Hf2N2S (P-3m1) | SevenNet-0 (machine-learned potential) | bulk modulus 160 GPa
cubic perovskite strontium stannate, external pressure of 4 GPa | r2SCAN meta-GGA (remark: doubtful) | hole mass (harmonic mean over directions) 1.006 m_e
HfSnO4 (Cmmm), +2.4% [001] uniaxial strain | DFT (PBEsol) | energy relative to the unstrained cell 7.101 meV/atom | uniaxial stress, positive in tension 7.764 GPa
YSc2N3 (I4/mmm) | r2SCAN meta-GGA | theoretical smallest direct gap 0.684 eV
CsCl-type PdLi (Pm-3m) | r2SCAN meta-GGA | density of states within about 0.2 eV of the Fermi level 0.297 states/eV per atom | mean Fermi velocity 8.301 10⁵ m/s
ZnSiP2 (zinc silicon phosphide) (P3m1) | PET-OMat-S (machine-learned potential) | energy of formation -0.20 eV/atom; vs measured: ZnSiP2 (I-42d): formation enthalpy -123.9 kJ/mol
PtS2 (platinum disulfide), 2D sheet | DFT (PBEsol) | electron affinity 4.59 eV
ordered Hg0.5Zn0.5Se (P3m1) | HSE03 | theoretical smallest direct gap 0.641 eV
Au2Te2Se, sheet, on the lattice of Bi2Te2Se | DFT (PBEsol) | work function 4.89 eV
SnCuO2 (P4mm), at 4 GPa | PBE+D3(BJ) | lattice constant a 3.883 Å | lattice constant c 3.562 Å | density 6.625 g/cm³ | mean distance to the nearest neighbour 2.038 Å | mean distance from the Cu site to its 4 nearest neighbours 1.969 Å
In2Ga4ScAlSe12 (P1), -0.75% biaxial strain parallel to (010) | PBEsol0 | theoretical smallest direct gap 2.128 eV
ordered Mg0.5Hg0.5S (R3m), -1.6% [11-20] uniaxial strain | PBE+D3 (remark: without LO-TO splitting) | top optical phonon 346 cm-1
BiScO3 (Pnma) | r2SCAN meta-GGA | volume 13.1 Å³/atom; vs measured: BiScO3 (C2): volume 13.73 Å³/atom (diffraction)
CaNiOS (Pmmm) | revPBE | net moment 0.24 μB/atom
TaWS4, 2D sheet | DFT (PBE) | lattice constant a 3.272 Å | lattice constant b 5.685 Å | mean distance to the nearest neighbour 2.436 Å | height between the outermost atoms 3.134 Å
Sn3Ge3N8 (Pm) | DFT-LDA (remark: doubtful) | hole mass (harmonic mean over directions) 2.777 m_e
KLiNb2O6 (R3) | MACE-MPA-0+D3(BJ) (machine-learned potential) | volume 12.7 Å³/atom
Ga2S3 (gallium(III) sulfide) (R-3c) | DFT (PBEsol) (remark: without LO-TO splitting) | top optical phonon 371 cm-1; vs measured: Ga2S3 (Cc): highest zone-centre phonon 411 cm⁻¹ (powder, infrared spectroscopy)
ZrTiSn2Te8 (P2/m) | DFT-LDA | volume 28.9 Å³/atom
Cd6S3SeTe2 (P3m1), +2% biaxial strain parallel to (11-20) | DFT (PBEsol) | energy relative to the unstrained cell 4.817 meV/atom | mean in-plane stress, positive in tension 1.453 GPa
rammelsbergite (nickel diarsenide) | DFT (PBE) | volume 16.7 Å³/atom; vs measured: volume 16.29 Å³/atom (diffraction)
ordered In0.25Ga0.75Te (P3m1) | PET-OMAD-S (machine-learned potential) (remark: doubtful: it includes the strain energy of another functional's geometry) | energy of formation -0.29 eV/atom
GaAlN2 (P3m1), P3m1 order with 33% unlike pairs | SevenNet-0 (machine-learned potential) | volume 11.2 Å³/atom
SnSSe (Imma) | HSE06@PBE | theoretical smallest direct gap 1.043 eV